Computed values

Calculations on rhombohedral Ga1 In1 Se1 Te1 (R3m) with PET-OMAD-S+D3(BJ) (machine-learned potential) yield a minimum optical phonon frequency ω_min at the Γ point (imaginary modes negative) of 15.63 1/cm. As measured, SrF2 (Fm-3m) has an electronic permittivity of 2.07 (on a single crystal) and a refractive index of 1.438 (at 538 nm). Calculations on cubic strontium fluoride (Fm-3m) with DFT (LDA) yield a minimum optical phonon frequency ω_min at the Γ point (imaginary modes negative) of 236.6 1/cm, a mean electronic dielectric constant ε∞ of 2.328, a static refractive index n(0) averaged over directions of 1.526 and a double refraction (ne − no) of 0.000. Calculations on TiO2 (Fd-3m) with DFT-PBEsol (remark: doubtful) yield a minimum optical phonon frequency ω_min at the Γ point (imaginary modes negative) of 17.88 1/cm. Calculations on orthorhombic silicon carbide (Amm2) with non-SCC DFTB (tight binding) yield a minimum optical phonon frequency ω_min at the Γ point (imaginary modes negative) of 252.8 1/cm. Calculations on Ga7BP8 (Pm) (on the lattice of Ga7BAs8) with PET-OMAD-S (machine-learned potential) yield a minimum optical phonon frequency ω_min at the Γ point (imaginary modes negative) of 87.16 1/cm. Calculations on AlHf2NbO8 (Cmm2) with PET-OMat-S (machine-learned potential) yield a minimum optical phonon frequency ω_min at the Γ point (imaginary modes negative) of 60.52 1/cm. Calculations on α-germanium telluride (under an applied pressure of 1.5 GPa) with DFT-r2SCAN yield a minimum optical phonon frequency ω_min at the Γ point (imaginary modes negative) of 98.15 1/cm. With PBE+D4, we obtain for wurtzite cadmium telluride (P63mc) a minimum optical phonon frequency ω_min at the Γ point (imaginary modes negative) of 21.52 1/cm. With SevenNet-l3i5 (machine-learned potential), we obtain for rhombohedral Li2 Nb1 S6 V1 (R3) a minimum optical phonon frequency ω_min at the Γ point (imaginary modes negative) of 79.29 1/cm. With SevenNet-0 (machine-learned potential), we obtain for tetragonal Fe1 Mn1 Ni3 Pd3 (P-4m2) a minimum optical phonon frequency ω_min at the Γ point (imaginary modes negative) of 14.82 1/cm. Calculations on cubic Mo1 O1 S1 (F-43m) ([001]–[110] shear strain: +3.6%) with PET-OMat-S (machine-learned potential) yield a minimum optical phonon frequency ω_min at the Γ point (imaginary modes negative) of 295.8 1/cm. With MACE-MPA-0 (machine-learned potential), we obtain for orthorhombic calcium bromide ((100) in-plane biaxial strain of -1.2%) a minimum optical phonon frequency ω_min at the Γ point (imaginary modes negative) of 10.01 1/cm. With EAM (force field), we obtain for cubic magnesium plumbide (Fm-3m) (-2% [110] uniaxial strain) a minimum optical phonon frequency ω_min at the Γ point (imaginary modes negative) of 152.3 1/cm. Calculations on tetragonal Ca1 O6 Sn2 Sr1 (P4/mmm) with DFT-PBEsol yield a minimum optical phonon frequency ω_min at the Γ point (imaginary modes negative) of -127.2 1/cm, a mean electronic dielectric constant ε∞ of 4.230, a static refractive index n(0) averaged over directions of 2.057 and a double refraction (ne − no) of 0.000. Calculations on MgZn3Se4 (Cm) with DFT-PBEsol yield a minimum optical phonon frequency ω_min at the Γ point (imaginary modes negative) of 48.41 1/cm. Calculations on hexagonal Mg1 O2 Zn1 (P-6m2) (+1.6% [0001] uniaxial strain) with DFT-PBEsol yield a minimum optical phonon frequency ω_min at the Γ point (imaginary modes negative) of 172.4 1/cm, a mean electronic dielectric constant ε∞ of 3.939 and a static refractive index n(0) averaged over directions of 1.985. With DFT-PBE, we obtain for rhombohedral Na2 Nb1 O6 Ta1 (R3) ((0001) in-plane biaxial strain of -1.5%) a minimum optical phonon frequency ω_min at the Γ point (imaginary modes negative) of 132.6 1/cm. Calculations on Al2AsSb (R3m) (+3.6% shear strain between [0001] and [1-100]) with PET-OMat-S (machine-learned potential) yield a minimum optical phonon frequency ω_min at the Γ point (imaginary modes negative) of 58.14 1/cm. Calculations on InGa2As3 (Imm2) with DFT-PBE yield a minimum optical phonon frequency ω_min at the Γ point (imaginary modes negative) of 58.80 1/cm. With DFT-PBEsol, we obtain for SnSi9 (I-4m2) (+1% uniaxial strain along [001], other dimensions held) a minimum optical phonon frequency ω_min at the Γ point (imaginary modes negative) of 70.26 1/cm. With DFT-PBEsol, we obtain for a freestanding sheet of magnesium bromide a minimum optical phonon frequency ω_min at the Γ point (imaginary modes negative) of 91.01 1/cm. Calculations on a freestanding sheet of gallium nitride with rSCAN (remark: doubtful) yield a minimum optical phonon frequency ω_min at the Γ point (imaginary modes negative) of 281.1 1/cm. With r2SCAN+D3(BJ), we obtain for cubic germanium tetraiodide (P-43m) a minimum optical phonon frequency ω_min at the Γ point (imaginary modes negative) of 41.65 1/cm. Calculations on trigonal Al1 As1 In2 Sb2 (P3m1) (under an applied pressure of 4 GPa) with DFT-PBEsol yield a minimum optical phonon frequency ω_min at the Γ point (imaginary modes negative) of 21.46 1/cm. Calculations on trigonal Ga1 In3 S2 Se2 (P3m1) ((0001)-plane biaxial strain: -3%, cell clamped out of plane) with r2SCAN+rVV10 yield a minimum optical phonon frequency ω_min at the Γ point (imaginary modes negative) of 23.22 1/cm. Calculations on a sheet of PtAsF (+3% uniaxial strain in its plane, at right angles to a shortest lattice vector, other dimensions held) with PET-OMat-S (machine-learned potential) yield a minimum optical phonon frequency ω_min at the Γ point (imaginary modes negative) of 153.1 1/cm. With rev-vdW-DF2, we obtain for 2H-molybdenum ditelluride (under an applied pressure of 1.5 GPa) a minimum optical phonon frequency ω_min at the Γ point (imaginary modes negative) of 29.94 1/cm. Calculations on tellurium-I (under an applied pressure of 1.5 GPa) with PBE+D3(BJ) yield a minimum optical phonon frequency ω_min at the Γ point (imaginary modes negative) of 82.28 1/cm. Calculations on In5GaPAs5 (P3m1) with PET-OMat-S+D3(BJ) (machine-learned potential) yield a minimum optical phonon frequency ω_min at the Γ point (imaginary modes negative) of 27.94 1/cm. With DFT-PBEsol, we obtain for tetragonal Ag1 Hf2 (I4/mmm) ((001) in-plane biaxial strain of +3%) (remark: doubtful: differences from other cells or methods may come from unequal k-meshes, smearings or other settings) a minimum optical phonon frequency ω_min at the Γ point (imaginary modes negative) of 108.5 1/cm. With SevenNet-l3i5 (machine-learned potential), we obtain for trigonal Br1 Li1 Ni1 O6 (P312) a minimum optical phonon frequency ω_min at the Γ point (imaginary modes negative) of 78.95 1/cm. Calculations on tetragonal Cd1 P4 S1 Ti4 (I4/mmm) with DFT-PBEsol yield a minimum optical phonon frequency ω_min at the Γ point (imaginary modes negative) of -73.18 1/cm.